Calculated properties

[QSGW] PtNa2Se2 [Cmc21]: calculated band gap = 2.6 eV
[HSE06] Mo2SeS3 [P63/mmc]: calculated least direct gap = 1.92 eV, calculated band gap with spin-orbit coupling = 1.37 eV [experimental value: Mo2SeS3 (alloy, P63/mmc): optical gap 1.79 eV (1 layer, photoluminescence)]
[r2SCAN+rVV10] PbLi2TeO6 [R3]: formation energy = -1.5 eV per atom
[r2SCAN+rVV10] CuGaTeSe [I212121]: volume = 24 Å³ per atom
[r2SCAN+rVV10] KPtGa2 [P21/c]: formation energy = -0.4 eV per atom
[r2SCAN] KHfTi2N4 [P21/m], (001) surface: work function = 2.6 eV
[r2SCAN] La11Se8S8 [C2], (001) surface: adsorption energy of whole NH3 in r2SCAN = -0.96 eV
[r2SCAN+U] V2CuO6 [P-1] (remark: the magnetic order is undecided): net magnetic moment = 0.0 μB per atom
[r2SCAN] Fe6Ta6Ti [R-3m]: density = 12.88 g/cm³, energy above competing phases = 3 meV/atom, cohesive energy = 6.29 eV/atom, states at Fermi level = 0.73 per eV per atom
[r2SCAN] SnAc2O [Cmcm]: bulk modulus = 59 GPa
[r2SCAN] ZrMgBr3 [C2/m]: shear modulus = 7 GPa, Young's modulus = 18 GPa
[r2SCAN] In2CdGeN4 [I-42m]: calculated band gap = 0.5 eV